compound & symmetry & method & remark & result & measured \\
\hline
tetragonal FeZnGeO4 & P4_122, No. 91 & r²SCAN+U & - & shear modulus 74.1 GPa; Young's modulus 196 GPa; Poisson ratio 0.32; density 5.80 g/cm³; hydrostatic bulk modulus 180 GPa; universal anisotropy index 0.51 & - \\
orthorhombic AuCa3 & Cmcm, No. 63 & r2SCAN meta-GGA & - & formation energy -0.49 eV per atom & - \\
orthorhombic AlLa6Si2 & Immm, No. 71 & r2SCAN meta-GGA & - & volume 30.8 Å³ per atom & - \\
monoclinic HgPb2S3 & C2/m, No. 12 & r²SCAN+rVV10 & - & band centre from the valence band top (filled shells, S 3p) -2.51 eV & - \\
monoclinic Au4CuBa7 & Cm, No. 8 & r2SCAN meta-GGA & - & nearest neighbours (Ba–Cu) 3.23 Å; nearest neighbours (Ba–Au) 3.26 Å & - \\
monoclinic FeAgNaBr5 & C2/c, No. 15 & r²SCAN+U+rVV10 & - & formation energy -0.83 eV per atom & - \\
triclinic C11H20N2O3 & P1, No. 1 & r²SCAN+rVV10 & - & electron mass (at 8° from [111]) 9.8 m_e; electron mass (at 18° from [1−10]) 14 m_e; electron mass (at 16° from [11−1]) 33 m_e & - \\
trigonal Y2LaP3 & P-3m1, No. 164 & r2SCAN meta-GGA & - & interband onset 0.55 eV; sunlight absorbed by an opaque piece 64 %; daylight through a 10 nm film 43 %; width of hyperbolic range 0.00 eV; mean interband ε2 from 800 to 2500 nm 7.9 & - \\
tetragonal GaNi4Sr2Ge3 & P-4m2, No. 115 & r2SCAN meta-GGA & - & interband ε2 (0.5 eV) 76; interband ε2 (0.75 eV) 48; interband ε2 (1 eV) 30; interband ε2 (1.25 eV) 21; interband ε2 (1.5 eV) 15; interband ε2 (2 eV) 11 & - \\
triclinic C12H11Cl2HgNOS & P-1, No. 2 & r²SCAN+rVV10 & - & electrons per atom (filled shells, Cl 3p) 5.5; band centre from the valence band top (filled shells, Cl 3p) -2.27 eV & - \\
tetragonal Ni9MoGe2 & P4/mmm, No. 123 & r2SCAN meta-GGA & - & unscreened plasma energy of free electrons 2.58 eV; least unscreened plasma energy over polarisations 1.79 eV; lowest plasmon 17.70 eV; plasmonic quality −ε1/ε2 at 633 nm 0.27; sunlight absorbed by an opaque piece 35 %; daylight through a 10 nm film 15 % & - \\
tetragonal Pt7MgSb2P2 & I4/mmm, No. 139 & r2SCAN meta-GGA & metallic, and in good metals electrons carry most of the heat & bulk over shear modulus 2.68; longitudinal sound speed 4.25 km/s; transverse sound speed 2.12 km/s; mean sound speed 2.38 km/s; Debye temperature 269 K; minimum lattice thermal conductivity 0.68 W/(m K) & - \\
orthorhombic Pt6NiTa & Fmmm, No. 69 & r2SCAN meta-GGA & - & states at Fermi level with spin-orbit coupling 0.70 per eV per atom; cohesive energy with spin-orbit coupling 5.76 eV/atom & - \\
monoclinic IrNiNa2O4 & P2/m, No. 10 & HSE06 hybrid DFT & - & calculated band gap 1.49 eV & - \\
HgPuH2Cl8 & P-1 & r²SCAN+rVV10 shifted to the HSE06 gap & - & refractive index at 589 nm (at 37° from a) 1.83; refractive index at 589 nm (at 39° from b) 1.88; refractive index at 589 nm (at 18° from c) 2.00 & - \\
C15 Ir2Np & - & r2SCAN meta-GGA & - & interband ε2 (0.5 eV) 96; interband ε2 (0.75 eV) 73; interband ε2 (1 eV) 53; interband ε2 (1.25 eV) 46; interband ε2 (1.5 eV) 38; interband ε2 (2 eV) 33 & - \\
La2MgCu3Zn4 & P-4m2 & r2SCAN meta-GGA & - & shear modulus 15.2 GPa; Young's modulus 42.5 GPa; Poisson ratio 0.40; density 6.53 g/cm³; hydrostatic bulk modulus 70.8 GPa; universal anisotropy index 3.8 & - \\
hexagonal TaCaGe3 & P6_3/mmc, No. 194 & r2SCAN meta-GGA & - & permittivity at 633 nm (ε1) 4.7; permittivity at 633 nm (ε2) 21 & - \\
tetragonal Cu2TaZrGe4 & P4mm, No. 99 & r2SCAN meta-GGA & - & nearest neighbours (Cu–Ge) 2.45 Å; nearest neighbours (Ge–Ge) 2.63 Å; nearest neighbours (Ta–Ge) 2.74 Å; nearest neighbours (Zr–Ge) 2.77 Å & - \\
trigonal V2AlBiO8 & P-3m1, No. 164 & r2SCAN meta-GGA & - & hole mass (in the ab plane) 5.1 m_e; hole mass (along c) 0.66 m_e & - \\
tetragonal PtNi3La2P4 & P-4m2, No. 115 & r2SCAN meta-GGA & - & formation energy -1.07 eV per atom & - \\
monoclinic OsNa3K2O6 & C2/m, No. 12 & r²SCAN shifted to the HSE06 gap & - & refractive index at 589 nm (along b) 1.65; refractive index at 589 nm (at 19° from a) 2.01; refractive index at 589 nm (at 42° from c) 2.25 & - \\
tetragonal VTaCu6Te8 & P-4m2, No. 115 & r²SCAN+rVV10 shifted to the HSE06 gap & - & refractive index at 589 nm (across c) 4.37; refractive index at 589 nm (along c) 4.28 & - \\
monoclinic TaRb2I8 & C2/m, No. 12 & r²SCAN+rVV10 & - & electrons per atom (filled shells, Rb 4p) 6.0; band centre from the Fermi level (filled shells, Rb 4p) -11.50 eV; electrons per atom (filled shells, Ta 5d) 3.6; electrons per atom (filled shells, I 5p) 5.3; band centre from the Fermi level (filled shells, I 5p) -2.79 eV & - \\
Ba3SbP & P21/c & r²SCAN+rVV10 & - & mean Bader basin volume (Ba) 31.9 Å³; mean Bader basin volume (Sb) 58.1 Å³; mean Bader basin volume (P) 43.8 Å³ & - \\
orthorhombic Sc2MnTeO8 & Cmmm, No. 65 & r²SCAN+U & - & formation energy -2.49 eV per atom & - \\
orthorhombic CrAg2O4 & Fddd, No. 70 & HSE06 hybrid DFT & - & calculated least direct gap 1.66 eV; calculated band gap with spin-orbit coupling 1.65 eV & CrAg2O4 (Pnma): band gap = 1.8 eV (295 K, optical absorption edge) \\
orthorhombic Ni2TaSb2 & Pnma, No. 62 & r²SCAN+rVV10 & - & mean Bader basin volume (Ta) 13.7 Å³; mean Bader basin volume (Ni) 13.2 Å³; mean Bader basin volume (Sb) 27.7 Å³ & - \\
monoclinic Ga3Ag4Mg4 & C2/m, No. 12 & r2SCAN meta-GGA & - & nearest neighbours (Ag–Ga) 2.62 Å; nearest neighbours (Mg–Ag) 2.76 Å & - \\
CdNiCl4 & C2/m & HSE06 hybrid DFT & - & calculated band gap 4.40 eV & - \\
orthorhombic Mn3Cs2Te4 & Ibam, No. 72 & HSE06 hybrid DFT & - & calculated least direct gap 2.89 eV; calculated band gap with spin-orbit coupling 2.69 eV & - \\
monoclinic InAgGe2O6 & C2/c, No. 15 & r2SCAN meta-GGA & - & electrons per atom (filled shells, Ag 4d) 9.9; band centre from the valence band top (filled shells, Ag 4d) -1.45 eV; electrons per atom (filled shells, In 5s) 0.5; band centre from the valence band top (filled shells, In 5s) -6.68 eV; electrons per atom (filled shells, In 5p) 0.7; band centre from the valence band top (filled shells, In 5p) -5.04 eV & - \\